Task: estimate the HSE06@PBE result for zinc metasilicate (ZnSiO3) (C2/m) (ε_biax = -2.4% in the (010) plane).
Answer: theoretical smallest direct gap 4.890 eV

Task: estimate the GGA-PBE result for PtMn (P4/mmm) (remark: doubtful: the run may have ended in a false, metastable or unconverged electronic or spin state).
Answer: density of states within about 0.4 eV of the Fermi level 0.525 states/eV per atom and largest spin moment on one atom 3.453 μB
In experiments on it, the ordered moment is 4.3 μB (tetragonal, for Mn, 290 K).

Task: estimate the PW91 result for Cd4HgS5 (R3m).
Answer: electron effective mass 0.09 m_e

Task: estimate the GFN1-xTB (tight binding) result for fluorite-type cobalt disilicide (ε_biax = +1.6% in the (001) plane).
Answer: lowest optical phonon at the zone centre (negative if imaginary) 280.8 cm⁻¹

Task: estimate the PBE0@PBE result for aluminium nitride (AlN) (P63/mmc) (atoms initially in the NiAs-type arrangement).
Answer: theoretical smallest direct gap 7.230 eV
In experiments on AlN (F-43m), the smallest direct gap is 5.93 eV (film, spectroscopic ellipsometry).

Q: What does GGA-PBEsol give for LiFe6Ge4 (R-3m) (ε_biax = +0.75% in the (0001) plane)?
A: The lattice constant a is 4.997 Å, the lattice constant c is 19.06 Å, the density is 7.645 g/cm³, the mean distance to the nearest neighbour is 2.430 Å, the shortest distance from Li to its first shell of neighbours is 2.421 Å and the longest distance from Li to its first shell of neighbours is 2.421 Å.
Measurements on unstrained LiFe6Ge4 (monoclinic, C2/m) find a density of 7.1 g/cm³ (directly measured, not X-ray density). Measurements on unstrained LiFe6Ge4 (R-3m) find a = 5.045, c = 19.66 Å (diffraction).

Q: What does r²SCAN+rVV10 give for beta-stannous selenide (Cmcm)?
A: The volume is 26.5 Å³/atom.
When SnSe (Fm-3m) is measured, the volume is 27.27 Å³/atom (diffraction).

Q: What does PBE+D3(BJ) give for NbOI2 (C2) (-3% uniaxial strain along [001])?
A: The longest distance from Nb to its first shell of neighbours is 2.049 Å and the mean transverse strain is 0.812 %.

Task: estimate the GGA-PBEsol result for titanium orthosilicate (TiSiO4) (P2) (uniaxial [010] strain of +2.25%).
Answer: theoretical smallest direct gap 3.985 eV

Q: What does PBE0@PBE give for HfSnSi2O8 (I-4m2)?
A: The theoretical smallest direct gap is 5.523 eV.

Task: estimate the r²SCAN result for Si2As2O (Cmc21) (-2.25% biaxial strain in the (100) plane).
Answer: theoretical smallest direct gap 1.421 eV

Task: estimate the PW91 result for a nanosheet of zirconium nitride bromide (ZrNBr) (lattice parameters set to ZrNCl values).
Answer: ionization potential 6.24 eV